| compound | space group | functional | result | experiment |
|---|---|---|---|---|
| bismuth niobate | C2, no. 5 | HSE06 | computed minimum direct band gap 4.46 eV; computed band gap in the presence of spin-orbit coupling 3.45 eV; computed direct band gap with SOC 3.99 eV | BiNbO4 (P-1): band gap = 3.36 eV (powder, diffuse reflectance); BiNbO4 (phase not stated): band gap = 3.5 eV |
| C22H42Cl4N4Pd | C2/m, no. 12 | HSE06 | computed minimum direct band gap 3.60 eV; computed band gap in the presence of spin-orbit coupling 3.52 eV | - |
| YScSi2O7 | C2, no. 5 | HSE06 | computed minimum direct band gap 6.77 eV; computed band gap in the presence of spin-orbit coupling 6.68 eV | - |
| KSb4F13 | I4/m, no. 87 | HSE06 | computed minimum direct band gap 6.12 eV; computed band gap in the presence of spin-orbit coupling 5.98 eV; computed direct band gap with SOC 6.07 eV | - |
| FeBrCl5 | C2 | HSE06 | computed minimum direct band gap 0.75 eV | - |
| RbCdAsO4 | R-3, no. 148 | r²SCAN | computed minimum direct band gap 3.12 eV | - |
| CsGe2Cl5 | I4/mcm, no. 140 | HSE06 | computed minimum direct band gap 3.71 eV; computed band gap in the presence of spin-orbit coupling 3.62 eV | - |
| BaLaAuTe3 | Pnma | HSE06 | computed minimum direct band gap 1.38 eV; computed band gap in the presence of spin-orbit coupling 1.17 eV; computed direct band gap with SOC 1.17 eV | - |